{"compound": "NaPd6Au", "space_group": "Fm-3m", "method": "r²SCAN", "remark": "the magnetic order is undecided", "net spin moment [μB per atom]": 0.12}
{"compound": "Na₂SbOF₅(101) surface", "space_group": "Pmn2₁", "method": "r²SCAN+rVV10", "surface energy [J/m^2]": 0.44}
{"compound": "Ba₃NiO₄", "space_group": "Cmcm", "method": "r²SCAN", "bulk modulus [GPa]": 86}
{"compound": "LuAl4", "space_group": "Imma", "method": "r²SCAN", "modulus of elasticity in shear [GPa]": 58, "elastic modulus [GPa]": 143}
{"compound": "B2 MgAu(110) surface", "space_group": "Pm-3m", "method": "RPBE", "chlorine adsorption energy calculated with the RPBE functional [eV]": -1.32}
{"compound": "tungsten trioxide", "space_group": "P4/nmm", "method": "r²SCAN", "average volume per atom [A^3/atom]": 13.9, "experiment": "volume = 13.83 Å³/atom (diffraction)"}
{"compound": "LaPt₂Au₃", "space_group": "Imm2", "method": "LDA", "average volume per atom [A^3/atom]": 18.4}
{"compound": "Hg₄Ti₆Ta₄O₂₅", "space_group": "P2/c", "system": "neutral Vac(O)", "method": "r²SCAN+U", "net magnetic moment of the vacancy supercell relative to the pristine supercell [μ_B]": 0.00}
{"compound": "AgVO₂(OH)₂(001) surface", "space_group": "C2/c", "method": "r²SCAN+rVV10", "surface energy [J/m^2]": 0.26}
{"compound": "Tm₂Ru₃Ge₅(010) surface", "space_group": "Ibam", "method": "r²SCAN", "surface energy [J/m^2]": 1.39}
{"compound": "Rh₇Sn(111) surface", "space_group": "Fm-3m", "method": "the study of adsorption in the RPA (on RPBE's orbitals and structures)", "E_top − E_other for CO (RPA, most favorable other site) [eV]": -0.20}
{"compound": "Cu24Al7Sb", "space_group": "Imm2", "method": "r²SCAN", "bulk modulus [GPa]": 147}